DFT results

formula, symmetry, system, observed, functional, remark, theoretical VBM–CBM gap [eV]
In1 Ni2 Pt3, "P4/mmm, No. 123", -, -, GGA-PBEsol, -, 0.00
In1 Y3, "P4/mmm, No. 123", -, -, HSE06, -, 0.00
Ga1 In3 Sb4, "Pm, No. 6", -, -, HSE06, -, 0.19
HgSc2SeTe3, P1, on the lattice of HgAl2SeTe3, -, B1WC, -, 1.78
As1 Te1 Zn1, "Pmn2₁, No. 31", -, -, HISS, -, 0.00
Pd2 Pt1 Zr1, "P4/mmm, No. 123", -, -, GGA-PBEsol, -, 0.00
In1 P1 S4, "I-4, No. 82", "+1.5% uniaxial deformation along [001], cell otherwise fixed", unstrained In1 P1 S4 (I-4): band gap = 3.44 eV, WC, -, 2.27
Ga1 Mg1 Pd1 Pt1, "Pmmm, No. 47", -, -, HSE06, -, 0.00
Bi2 Se5 Sn1, "P1, No. 1", -, -, HSE06+D3(BJ), -, 1.54
silver aluminium oxide (AgAlO₂), "P6₃/mmc, No. 194", uniaxial strain ∥ [1-100]: +2.25%, unstrained AgAlO2 (Pna21): band gap = 2.95 eV (powder), DD-RSH-CAM, -, 3.45
B3 magnesium telluride, -, (001)-plane biaxial strain: +1.6%, "unstrained MgTe (zincblende, F-43m): band gap = 3.4 eV (direct, low temperature)", LDA (VWN), -, 2.08
Hf1 S4 Sn1, "P3m1, No. 156", -, -, evGW0@r2SCAN, -, 2.33
Ag1 In2, "R-3m, No. 166", -, "Ag1 In2 (C16, I4/mcm): band gap = 0 eV (a metal, no gap)", OFR2, -, 0.00
C1 Ge5 Si2, "P3m1, No. 156", "+1.5% uniaxial deformation along [11-20], cell otherwise fixed", -, HSE06, -, 0.00
lanthanum silver oxysulfide (LaAgOS), "Cmme, No. 67", -, -, AM05, -, 1.70
Mo₂GaC MAX phase, "P6₃/mmc, No. 194", "+2% biaxial strain parallel to (0001), zero out-of-plane strain", "unstrained Mo2GaC (P63/mmc): band gap = 0 eV (a metal, no gap)", HSE06, -, 0.00
Ge1 Hg1 O3, "R-3c, No. 167", -, -, r²SCAN, -, 0.53
Ge2 Pt2 S1 Te1, "P2₁, No. 4", -, -, GW (G0W0@r2SCAN), -, 0.80
Au1 Be2, "Fd-3m, No. 227", -, -, LDA, -, 0.00
C6 Hf1 Si2 Ti3, "P3m1, No. 156", (0001)-plane biaxial strain: +1.5%, -, DD-PBE0, -, 1.30
Mo1 S3 Te1 Zr1, "P3m1, No. 156", P = 4 GPa, -, HSEsol, -, 0.00
HgZnSTe, I212121, +0.75% uniaxial strain along [001], -, DD-r2SCANH, -, 1.24
alpha-plumbous oxide, -, "+3% biaxial strain parallel to (110), zero out-of-plane strain", "unstrained PbO (litharge (α, tetragonal), P4/nmm): band gap = 1.9 eV", rVV10, -, 1.40
Zn4CuGaAs, P4/mmm, -, -, r2SCAN-L, -, 0.00
Ag4Zn2Si2Se5S3, P1, -, -, DD-r2SCANH, -, 2.55
As1 Ca4 Cl1 Te2, "I4/mmm, No. 139", -, -, DD-r2SCANH, -, 2.73
Ga3AlN3As, Pm, -2.4% biaxial strain in the (001) plane, -, vdW-DF-cx, -, 0.00
Sr2AlAsO6, Fm-3m, -, -, GGA-PBEsol, doubtful: two programs disagree under PBEsol, 1.36
Ge4 Si3 Sn5, "P3m1, No. 156", -, -, r2SCAN+rVV10, -, 0.00
beryllium selenide (BeSe), "P4₂/mnm, No. 136", -, BeSe (F-43m): band gap = 4.2 eV, r2SCAN+D3(BJ), -, 3.28
PbZn3TeSSe2, Cm, -, -, WC, -, 1.02
TiVRu2Si4, P4/mmm, on the lattice of TiVNi2Si4, -, PBEsol+SOC, -, 0.00